Compound	Symmetry	Case	Functional	Remark	Result	measured
AuIn2Sn2Sb	R3m, #160	-	DFT (LDA)	-	density of states within about 0.2 eV of the Fermi level 0.418 states/eV per atom	-
Ga2Al3As5	R3m, #160	-	SevenNet-0 (machine-learned potential)	-	shear modulus (Hill average) 31.05 GPa; Young's modulus (Hill average) 80.23 GPa; elastic constant C11 110.5 GPa; elastic constant C12 44.10 GPa; elastic constant C13 38.68 GPa; elastic constant C33 114.9 GPa	-
B4As3Sb	Cm, #8	biaxially strained by -2% in the (001) plane	GFN1-xTB (tight binding)	-	energy relative to the unstrained cell 11.83 meV/atom; mean in-plane stress, positive in tension -7.080 GPa	-
Al2PBr	P-6m2, #187	under an applied pressure of 8 GPa	rev-vdW-DF2	-	change in volume -15.89 %	-
Al8As7Sb	Pm, #6	-	GFN1-xTB (tight binding)	-	volume 22.1 Å³/atom	-
BNbO4	Cmmm, #65	-	GW (G0W0 from PBE)	-	computed smallest direct gap 1.827 eV	-
SnGeSSe3	P3m1, #156	biaxially strained by -0.8% in the (0001) plane	DFT-PBE	doubtful: the gap is so narrow that the bands may be crossed or inverted	computed smallest direct gap 0.532 eV	-
GaAl2P3	Cmc2_1, #36	ordered Cmc21 structure with 56% unlike-atom pairs	MACE-MPA-0 (machine-learned potential)	-	formation energy -0.56 eV/atom	-
B1 silicon carbide	-	uniaxial strain ∥ [111]: +1.2%	DFT-r2SCAN	-	density of states within about 0.2 eV of the Fermi level 0.147 states/eV per atom	-
Ag3Cu3Bi2	Pmm2	-3% biaxial strain in the (001) plane	DFT-PBE	-	density of states within about 0.2 eV of the Fermi level 0.403 states/eV per atom; energy relative to the unstrained cell 9.142 meV/atom; mean in-plane stress, positive in tension -2.680 GPa	-
Hf2GeSiO8	Imm2	-	DFT-PBE	-	formation energy -2.71 eV/atom	-
InGa2AsSb2	P3m1	-	LAK	-	computed band gap 0.00 eV	-
SnCdSSe	-	sheet, +1.6% biaxial strain in its plane	DFT-PBEsol	-	ionization energy 4.57 eV	-
Pb5Sn5S6Te4	Cm, #8	-	PET-OMAD-S (machine-learned potential)	-	shear modulus (Hill average) 17.22 GPa; Young's modulus (Hill average) 44.82 GPa; Poisson's ratio (Hill average) 0.301; longitudinal speed of sound in a polycrystal 2.952 km/s; transverse speed of sound in a polycrystal 1.574 km/s; elastic Debye temperature 172.7 K	-
MoSeTe	-	2D sheet, biaxial in-plane strain ε = +2.4%	DFT-PBEsol	-	lowest optical phonon at the zone centre (negative if imaginary) 136.0 cm⁻¹	-
LiMgN	Pnma	-	DFT-PBEsol	-	lattice constant a 7.151 Å; lattice constant b 3.480 Å; lattice constant c 4.989 Å; density 2.421 g/cm³; mean distance to the nearest neighbour 2.102 Å; shortest distance from Mg to its first shell of neighbours 2.094 Å	a = 7.159, b = 3.507, c = 5.014 Å (powder, on the paper's own axes); LiMgN (antifluorite type): density = 2.41 g/cm³